Formula	Symmetry	Case	lab value	Theory	Remark	Result
Al1 Au1 S2	No. 49	-	-	r²SCAN+D3(BJ)	-	harmonic average of the effective mass of holes over crystal directions 0.313 m_0; E − E(R-3m) 65.47 meV atom⁻¹
Ca2 La1 O6 Ta1	No. 12	-	-	PBEsol	-	calculated smallest valence-to-conduction band gap at the same k-point 3.618 eV
Ag1 As1 Si1	No. 160	with the lattice vectors of AgSiP	-	HSE06	-	calculated band gap 0.75 eV
I4 In2 Sr1	No. 12	at p = 2 GPa	-	r²SCAN	-	lattice parameter along the a axis 14.65 Å; b 4.674 Å; lattice constant c 10.05 Å; mass per unit volume 5.049 g/cc; average nearest-neighbor distance 3.176 Å; shortest center-to-vertex distance in the In coordination polyhedron 3.103 Å
Hg1 Mg1 Te2	No. 156	at p = 4 GPa	-	r²SCAN	-	relative change in volume ΔV/V0 -8.175 %
Ga1 In1 N2	No. 115	biaxially strained by -1% in the (100) plane	In0.5Ga0.5N (alloy, wurtzite, P63mc): band gap 1.75 eV (film, 295 K, optical absorption)	PBEsol	-	calculated band gap 0.33 eV
Sc2 Se3	No. 12	-	-	r²SCAN	without LO-TO splitting	ω_max(Γ) 304 cm^-1
TiTaCr4	F-43m	-	-	HSE06	-	D(E) averaged from about 0.2 eV below to about 0.2 eV above EF 0.396 states/eV per atom
Co2Si2Ge	P-3m1	-	-	PBEsol	-	bulk modulus B 186 GPa
Al1 Ga1 In1 N3	No. 156	biaxially strained by -3% in the (11-20) plane	-	SCAN+rVV10	-	mean atomic volume 11.8 Å3/atom
Be1 Mg2 S1 Te2	No. 44	-	-	r²SCAN	-	mass per unit volume 3.651 g/cc; average nearest-neighbor distance 2.506 Å; lattice parameter along the a axis 4.104 Å; b 4.203 Å; lattice constant c 18.19 Å; mean distance d_avg of the 4 nearest atoms from the Be site 2.395 Å
S3 Se5 Sn3 Ti1	No. 156	-	-	optPBE-vdW	-	calculated band gap 0.36 eV
Al4As3Sb	Pmm2	-	-	GFN1-xTB (tight binding)	-	mean atomic volume 22.5 Å3/atom
Cs1 K3 Te2	No. 115	-	-	PBEsol	without LO-TO splitting	ω_max(Γ) 122 cm^-1
Al1 Ga1 N3 Sc1	No. 156	-	-	r²SCAN	-	lattice parameter along the a axis 3.026 Å; lattice constant c 7.346 Å; mass per unit volume 5.234 g/cc; average nearest-neighbor distance 2.109 Å; shortest center-to-vertex distance in the Sc coordination polyhedron 2.193 Å; longest Sc bond length in the first coordination shell 2.197 Å
Be1 Mn1 O4 Zn2	No. 121	with the lattice vectors of MgBeZn2O4	-	PBEsol	-	maximum local spin moment 3.995 μB
Ni2 O6 Sb1 Sc1	No. 146	biaxially strained by -1.5% in the (11-20) plane	-	SevenNet-l3i5 (machine-learned potential)	not the ground state	mean atomic volume 11.0 Å3/atom
La1 Lu1 Nb2 O8	No. 82	with the lattice vectors of LaScNb2O8	-	PBEsol	-	calculated smallest valence-to-conduction band gap at the same k-point 3.956 eV
O3 Rb1 Ta1	No. 148	-	-	PBEsol	without LO-TO splitting	ω_max(Γ) 771 cm^-1
La5 O12 Sc2 Y1	No. 1	-	-	HSE06	-	formation enthalpy -3.60 eV per atom
2H-SiGe	-	+2.4% biaxial strain in (0001), no Poisson relaxation	-	r²SCAN	-	average nearest-neighbor distance 2.430 Å; shortest center-to-vertex distance in the Ge coordination polyhedron 2.430 Å; longest Ge bond length in the first coordination shell 2.441 Å
Ba1 Mg1 O1 Po1	No. 186	biaxially strained by +2% in the (0001) plane	-	HSE06	-	min. optical phonon freq. at Γ (imag. as negative) 35.58 cm^-1
Ag1 Cu1 Ge1 Hg1 Se3 Te1	No. 1	-	-	optB88-vdW	doubtful: it includes the strain energy of another functional's geometry	alloy formation enthalpy from the Cm parent compounds Ag2HgGeSe3Te and Cu2HgGeSe3Te -1.968 meV atom⁻¹
Al3 As2 In1 N2	No. 8	-	-	SCAN+rVV10	-	formation enthalpy -0.56 eV per atom